DFT results

ScWN3 (C2/m) | DFT-r2SCAN | effective mass of electrons: 0.52 m0
K2CdGeSe3S (Cmm2) | DFT-PBEsol | cell volume per atom: 26.2 A^3/atom
Zr2Au4Ag3 (C2/m) | DFT-r2SCAN | average distance from the Ag site to the atoms in its nearest-neighbour shell: 3.062 angstrom
CsHBr2 (I4/mcm) | rSCAN | calculated E_gap: 5.14 eV
Zn2P2O7 (P21/c) | DFT-r2SCAN | mass per unit volume: 4.202 g/cm³ | mean NN distance: 1.609 angstrom | a-axis lattice constant: 6.967 angstrom | b lattice parameter: 8.301 angstrom | c: 9.051 angstrom | β (conventional cell): 113.1 deg [expt.: Zn2P2O7 (α, C2/c): density = 4.13 g/cm³ (single crystal, X-ray density, X-ray diffraction)]
Lu2NbVO8 (C2), at 4.5 GPa | HSE06+BSE | R at 589 nm: 16.30 % | 589 nm refractive index: 2.354
TiW2Al5 (P4/mmm) | LAK | density of states within about 0.2 eV of the Fermi energy: 0.496 states/eV per atom
BaLaTi2S5 (P4/mmm) | SCAN (remark: doubtful: it includes the strain energy of another functional's geometry) | formation energy from the elements: -1.99 eV/atom
Pd2AuAl (P4/mmm) | AM05 (remark: without LO-TO splitting) | top zone-centre optical mode: 330 cm⁻¹
TiZnAl (P6_3/mmc) | DFT-PBEsol | mass per unit volume: 5.146 g/cm³ | mean NN distance: 2.581 angstrom | a-axis lattice constant: 4.240 angstrom | c: 5.813 angstrom | average of the 11 shortest interatomic distances from the Zn site: 2.749 angstrom
NaAgI6 (P-1), +1.5% equibiaxial strain in (001) | MS-PBEl | effective mass of electrons: 1.30 m0
SnGe5C2 (Pmm2) | PET-OMat-S (machine-learned potential) | cell volume per atom: 18.6 A^3/atom
La4HF3Cl8 (Imm2), at 1.5 GPa | HSE06+D3 | cell volume per atom: 22.7 A^3/atom
Pt2NiSi (Fmmm) | MS1 (remark: doubtful: the average over energy may be far from the value at the Fermi level itself, and can even change the other way) | density of states within about 0.4 eV of the Fermi energy: 0.526 states/eV per atom
Na3Ba3Sb2Bi (P-62m), under +2.4% shear between [11-20] and [0001] | DD-r2SCANH | calculated minimum direct band gap: 1.495 eV
Sr2PdPt5Al4 (Cmmm) | vdW-DF-cx | formation energy from the elements: -1.00 eV/atom
Pd6Cu (R-3) | GFN1-xTB (tight binding) | Voigt–Reuss–Hill shear modulus: 15.58 GPa | E_VRH: 45.03 GPa | c11: 171.9 GPa | c12: 124.1 GPa | c13: 117.9 GPa | c33: 177.9 GPa
Zn2LaBiO6 (R-3), under +1.8% shear between [11-20] and [1-100] | DFT-HSE06 | mean NN distance: 2.050 angstrom | shortest La–X distance (X in the first shell): 2.420 angstrom | distance from La to its farthest first-shell neighbor: 2.439 angstrom
α-AgGaO2 (R-3m) | BLYP | calculated E_gap: 0.43 eV [expt.: optical gap = 2.4 eV (powder, optical onset)]
C4O6 (P2_1/c) | rVV10 | a-axis lattice constant: 4.694 angstrom | b lattice parameter: 5.811 angstrom | c: 9.024 angstrom | mass per unit volume: 2.178 g/cm³ | mean NN distance: 1.294 angstrom | β (conventional cell): 116.8 deg
Ge3Si (Pmma) | r2SCAN0 | calculated E_gap: 1.58 eV
Rh2CoCuAl4 (R-3m) | DFT-HSE06 | calculated E_gap: 0.00 eV
SrMgAg5 (I-4m2), -0.5% biaxial strain in the (001) plane | DFT-r2SCAN | strain perpendicular to the (001) plane: 0.382 %
Co2Ir3Al4 (Pmmm) | DFT-PBEsol | density of states within about 0.2 eV of the Fermi energy: 0.666 states/eV per atom | spin polarisation of the electronic states near the Fermi level: -57.41 % | max. atomic spin moment ms: 1.659 Bohr magnetons